| Crystal | Space group | Case | Functional | Volume [Å³/atom] | experimental value |
|---|---|---|---|---|---|
| Cd₄SeSPo₂ | C2 | - | PBEsol | 31.4 | - |
| Mn₄Y₃Ge₄ | Immm | - | PET-OMat-S (machine-learned potential) | 18.2 | - |
| Sn₂Cu₄Eu | I4/mcm | - | HISS | 18.5 | - |
| Nb11Mo | Immm | - | HSE12s | 17.6 | - |
| V4CrSi3 | I4/mcm | - | SevenNet-0 (machine-learned potential) | 12.9 | - |
| Cu₂Ag₂Co | I4/mmm | (001)-plane biaxial strain: +1% | r2SCAN | 13.9 | - |
| Zn₃Pb₂S₅ | R3m | pressure: 3 GPa | r2SCAN | 23.4 | - |
| L1₁-ordered CuPt | - | ε_[112̄0] = -0.5%, uniaxial | EAM (force field) | 12.8 | - |
| Mo₂Zr₅ | I4/mmm | - | r2SCAN | 20.9 | - |
| Cu₃AsS₄ | Pmc2₁ | - | r2SCAN | 18.2 | Cu3AsS4 (Pmn21): volume 18.46 Å³/atom (diffraction) |
| ReFe2Al | F-43m | - | LDA | 11.9 | - |
| In₂Ag₂Cu | P3̄m1 | - | MACE-MPA-0 (machine-learned potential) | 20.6 | - |
| In₅ReLa | P4/mmm | - | SCAN+rVV10 | 24.1 | - |
| Cu₂LiSbS₄ | I4̄2m | - | PBEsol | 19.7 | - |
| FeCuF₄ | Pbcn | - | PBE+U | 12.3 | - |
| Ti₂Hf₂CaSr₂BaO₁₂ | R3m | - | r2SCAN | 13.1 | - |
| GeBiSe₃ | R3̄ | - | HSE06+D3 | 28.5 | - |
| CuTiSi | P6₃/mmc | - | OFR2 | 13.4 | - |
| RhCs₃F₆ | R3̄ | - | r2SCAN | 21.3 | - |
| Ga₂Fe₅Si | I4/mmm | (001)-plane biaxial strain: +0.75% | PBEsol | 11.0 | - |
| HgAg₂GeS₂Se₂ | Fmm2 | - | PBEsol | 24.1 | - |
| MgZnO2 | I41/amd | - | r2SCAN | 9.5 | - |
| AlTi₂C MAX phase | - | (101̄0)-plane biaxial strain: +3% | r2SCAN | 14.5 | - |
| C₂H₆Cl₂SO | P2₁ | pressure: 2 GPa | r²SCAN+D3(BJ) | 11.1 | - |